Computed values

diamond cubic Sn, P = 6 GPa
functional: DFT-LDA
density of states at the Fermi level: 0.025 states/eV per atom

trigonal Ge2Ga2Te5 (P-3m1), P = 1 GPa
functional: LDA (VWN)
density of states at the Fermi level: 0.408 states/eV per atom

rhombohedral AsGaSe2Te (R3m)
functional: PBE+D3(BJ)
density of states at the Fermi level: 0.074 states/eV per atom

rock-salt TaC (Fm-3m)
functional: GGA-PBE
density of states at the Fermi level: 0.323 states/eV per atom
mean Fermi speed: 9.535 10⁵ m/s

CdI2-type TiTe2
functional: rVV10
density of states at the Fermi level: 0.514 states/eV per atom
mean Fermi speed: 3.692 10⁵ m/s

osbornite (TiN), [001] axis strained uniaxially by -2%
functional: r2SCAN+D3(BJ)-ATM
density of states at the Fermi level: 0.390 states/eV per atom
mean Fermi speed: 7.477 10⁵ m/s
strain energy: 7.812 meV/atom
uniaxial normal stress (compression negative): -13.55 GPa

orthorhombic WMo (Cmmm)
functional: GGA-PBEsol
density of states at the Fermi level: 0.521 states/eV per atom
mean Fermi speed: 8.119 10⁵ m/s

trigonal GaB3As4 (P3m1)
functional: GGA-PBEsol
density of states at the Fermi level: 0.117 states/eV per atom
Voigt–Reuss–Hill shear modulus: 77.93 GPa
Young's modulus E in the Hill approximation: 189.8 GPa
C11: 210.1 GPa
C12: 72.66 GPa
C13: 37.83 GPa

gamma-Ni
functional: WC
density of states at the Fermi level: 1.672 states/eV per atom
mean Fermi speed: 2.915 10⁵ m/s
electron spin polarization in an energy window around EF: -80.31 %
largest single-site spin moment (m_max): 0.656 μ_B
measured: ordered moment 0.62 μB (for Ni, neutron scattering)

tetragonal TiAl2 (I4/mmm)
functional: RPBE
density of states at the Fermi level: 0.517 states/eV per atom
mean Fermi speed: 5.134 10⁵ m/s

B2 NiMn (Pm-3m), P = 16 GPa
functional: GGA-PBE
density of states at the Fermi level: 0.800 states/eV per atom
mean Fermi speed: 3.452 10⁵ m/s
electron spin polarization in an energy window around EF: -70.17 %
largest single-site spin moment (m_max): 3.310 μ_B

orthorhombic CuBiH4 (Cmmm), P = 4 GPa
functional: rev-vdW-DF2
density of states at the Fermi level: 0.215 states/eV per atom